First-principles data

| Formula | Space group | Case | Functional | Remark | Volume [Å³/atom] | observed |
|---|---|---|---|---|---|---|
| InGa2As2Sb | Cm | - | PBE0+SOC | - | 26.7 | - |
| MgZnSe2 | R-3m | -1.2% biaxial strain in the (10-10) plane | SevenNet-l3i5 (machine-learned potential) | - | 20.3 | - |
| S3 Y2 | P-3m1 | - | DFT-PBEsol | - | 22.6 | S3 Y2 (P21/m): volume = 23.57 Å³/atom (293 K, diffraction) |
| C1 In2 Ti6 | P4/mmm | - | DFT-r2SCAN | - | 16.4 | - |
| CsTiO6Cl | P312 | +1.2% biaxial strain in the (0001) plane | DFT (LDA) | - | 14.9 | - |
| Rb1 S2 Y1 | P6_3/mmc | +0.75% biaxial strain in the (10-10) plane | PET-OMat-S (machine-learned potential) | - | 27.9 | unstrained Rb1 S2 Y1 (R-3m): volume = 26.95 Å³/atom (302 K, diffraction) |
| Cs2 Hg1 Se1 | Fm-3m | - | DFT-r2SCAN | - | 40.3 | - |
| rhombohedral LaGaO3 | R-3c | -3% uniaxial strain along [0001] | DFT-PBEsol | - | 11.5 | unstrained LaGaO3 (R-3c): volume = 11.91 Å³/atom (diffraction) |
| TaNbMo8 | Cmmm | -1% biaxial strain in the (001) plane | MACE-MPA-0 (machine-learned potential) | - | 16.0 | - |
| Hg1 S2 Zn1 | Pmn2_1 | +0.75% biaxial strain in the (001) plane | Stillinger-Weber (force field) | - | 24.7 | - |
| Bi1 Ga1 O3 | R-3 | - | r2SCAN+D3(BJ) | - | 14.6 | - |
| Li3NbS3Te | R3m | - | DFT-r2SCAN | - | 29.5 | - |
| H2InCl5 | P1 | - | r2SCAN+D3(BJ) | - | 24.0 | - |
| S2 Se2 Ti1 V1 | P-3m1 | - | DFT (LDA) | doubtful | 17.6 | - |
| Ge2 Si1 Sn1 | P3m1 | +2% biaxial strain in the (0001) plane | DFT-r2SCAN | - | 25.8 | - |
| Hf2 In1 Ta1 | P4/mmm | - | DFT-r2SCAN | - | 20.8 | - |